Calculated properties

[r2SCAN+rVV10] CrCuO4 (space group P2_1/c): bulk elastic modulus = 66 GPa
[r²SCAN] Ba2HfO12Sr2Zr3 (space group P2_1): mean atomic volume = 14 Å3/atom
[r²SCAN] As2CuRhY2 (space group Pmmn): mean atomic volume = 19 Å3/atom
[r²SCAN] AlO6SbTi (space group Pnc2): shear elastic modulus = 118 GPa, modulus of elasticity in tension = 302 GPa
[r2SCAN+rVV10] ordered MgTe0.25Se0.75 (space group P3m1): net spin moment = 0.0 μB per atom
[r²SCAN] Hf3Pt(100) slab (space group Pm-3n): surface energy per unit area = 2.1 J m⁻²
[r²SCAN] W5ReC6 (space group P-62m): net spin moment = 0.0 μB per atom
[r²SCAN] IrRe2O6 (space group P42/mnm): calculated bandgap energy = 0.0 eV
[the study of doping limits (r2SCAN, against HSE06's band edges)] Ga2GeMgP4 (space group I-42m): p-type doping limit above the VBM = 0.89 eV, EC − EF at the n-type doping limit = 0.80 eV, minimum of the electron and hole doping limits = 0.80 eV
[r2SCAN+rVV10] Ga4Ge2KPt (space group R-3m): net spin moment = 0.0 μB per atom
[r2SCAN+rVV10] Cr5MoO24Sc4 (space group P1): shear elastic modulus = 25 GPa, modulus of elasticity in tension = 60 GPa
[HSE06] β-TeO2 (space group Pbca): calculated lowest direct bandgap = 3.61 eV, calculated fundamental gap including spin–orbit effects = 3.53 eV, crystal density = 5.32 g cm⁻³, decomposition energy (negative if stable) = 5 meV per atom [experimental value: optical gap 3.7 eV (optical absorption), density 5.9 g/cm³ (tellurite, specific gravity of mineral)]
[B3LYP] Cu16Ge7S32ThZn8 (space group P-42m): net spin moment = 0.0 μB per atom
[r²SCAN] Ba9Zr8TeO27 (space group Cm): calculated bandgap energy = 1.9 eV
[r²SCAN] CsNb16V9Cr12Si6Bi2 (space group P-6m2): crystal density = 7.31 g cm⁻³, decomposition energy (negative if stable) = 127 meV per atom, crystal binding energy relative to isolated atoms = 4.97 eV per atom, density of states at the Fermi level = 0.74 per eV per atom
[PBEsol] Al6NiSi17Ti12 (space group Amm2): bulk elastic modulus = 136 GPa